RuMg₂NdO₆ [Pc, #7] by HSE06 hybrid DFT (remark: 4f levels left out) => calculated minimum vertical gap between the valence and conduction bands 2.68 eV
Sn₃Sr₄O₁₀ [Cmce, #64] by r²SCANh => calculated minimum vertical gap between the valence and conduction bands 4.44 eV, D_calc 5.722 g cm⁻³, signed distance to the hull of all other phases (positive above) 143 meV atom⁻¹
rhombohedral GeSe [R3m] by HSE06 hybrid DFT => calculated minimum vertical gap between the valence and conduction bands 0.69 eV [measured: GeSe (orthorhombic layered, Pnma): smallest direct gap 1.21 eV (300 K, photoreflectance)]
Sb₂Te₃ [Pnma, #62] by HSE06 hybrid DFT => calculated minimum vertical gap between the valence and conduction bands 0.96 eV
Li₂SO₄·H₂O [P2₁, #4] by r2SCAN meta-GGA => calculated minimum vertical gap between the valence and conduction bands 6.48 eV
CsPt2S3 [R-3m] by HSE06 hybrid DFT => calculated minimum vertical gap between the valence and conduction bands 2.21 eV, calculated band gap including spin-orbit coupling 2.09 eV
IrMgF₆ [R3̄, #148] by HSE06 hybrid DFT => calculated minimum vertical gap between the valence and conduction bands 2.19 eV
Ba5As2O2 [Ima2] by HSE06 hybrid DFT => calculated minimum vertical gap between the valence and conduction bands 1.83 eV